DFT results

| formula | space group | system | theory | cell volume per atom [Å³ per atom] | experimental value |
|---|---|---|---|---|---|
| C4F12P2 | P-1, No. 2 | at 1.5 GPa | PET-MAD-S 1.6+D3(BJ) (machine-learned potential) | 12.0 | - |
| In3Ga3P4Sb2 | P3m1 | - | PET-OMat-S (machine-learned potential) | 26.6 | - |
| CuLaO2 | P6_3/mmc, No. 194 | +0.5% biaxial strain in the (0001) plane | TM | 18.1 | unstrained CuLaO2 (R-3m): volume = 18.10 Å³/atom (diffraction) |
| CuNa2AsS4 | I-42m, No. 121 | - | WC | 22.6 | - |
| CdI2-type SiS2 | P-3m1, No. 164 | +2.25% uniaxial strain along [11-20] | HSE06+D3(BJ) | 17.3 | unstrained SiS2 (I-42d): volume = 21.34 Å³/atom (diffraction) |
| NbSi | Cmcm | - | PET-MAD-S 1.6 (machine-learned potential) | 15.2 | - |
| Ni2InSn | Cmcm | - | DFT (r2SCAN) | 15.3 | - |
| SrO2 | Cmcm, No. 63 | -1% uniaxial strain along [100] | GAM | 17.9 | unstrained SrO2 (I4/mmm): volume = 13.76 Å³/atom (diffraction) |